crystal & symmetry & system & theory & zero-frequency electronic refractive index n(0) within DMFT & lab value \\
\hline
double perovskite Sr$_{2}$CoTeO$_{6}$ & - & - & PBEsol+DMFT at 600 K with no U on the anions, paramagnetic, at long wavelengths & 2.083 & - \\
Co2Te3O8 & C2/c & - & PBEsol+DMFT at 600 K with no U on the anions, paramagnetic, at long wavelengths & 2.22 & - \\
rhombohedral MgMnSe$_{2}$ & R$\bar{3}$m & - & r²SCAN+DMFT at 600 K with no U on the anions, paramagnetic, at long wavelengths & 2.44 & - \\
sarcopside-type Fe$_{3}$(PO$_{4}$)$_{2}$ & - & - & PBEsol+DMFT at 600 K with no U on the anions, paramagnetic, at long wavelengths & 1.738 & refractive index = 1.675 (sarcopside, at 589 nm, least principal value, natural mineral) \\
Ni3V2O8 & Cmce & - & r²SCAN+DMFT at 600 K with no U on the anions, paramagnetic, at long wavelengths & 2.28 & - \\
orthorhombic LaFeO$_{3}$ & Pnma & j: 1.3, double counting: following, bands: pbesol, kelvin: 600, wavelength: 633 & PBEsol+DMFT at 600 K with J = 1.3 eV and no U on the anions, paramagnetic, at long wavelengths & 2.13 & - \\
calcite-type CoCO$_{3}$ & - & - & r²SCAN+DMFT at 600 K with no U on the anions, paramagnetic, at long wavelengths & 1.77 & refractive index = 1.6 (at 589 nm, along c) \\
cubic In$_{3}$CrO$_{6}$ & Ia$\bar{3}$ & double counting: following, bands: r2scan, kelvin: 600, wavelength: 633 & r²SCAN+DMFT at 600 K with no U on the anions, paramagnetic, at long wavelengths & 2.236 & - \\
schafarzikite (FeSb$_{2}$O$_{4}$) & - & - & PBEsol+DMFT at 600 K with no U on the anions, paramagnetic, at long wavelengths & 2.284 & - \\
rhombohedral BaNi$_{2}$(AsO$_{4}$)$_{2}$ & R$\bar{3}$ & - & r²SCAN+DMFT at 600 K with no U on the anions, paramagnetic, at long wavelengths & 1.88 & - \\
NiNb2O4(SeO3)2 & P-1 & - & r²SCAN+DMFT at 600 K with no U on the anions, paramagnetic, at long wavelengths & 2.16 & - \\
rhombohedral SrNi$_{4}$O$_{8}$ & R$\bar{3}$m & - & r²SCAN+DMFT at 600 K with no U on the anions, paramagnetic, at long wavelengths & 2.981 & - \\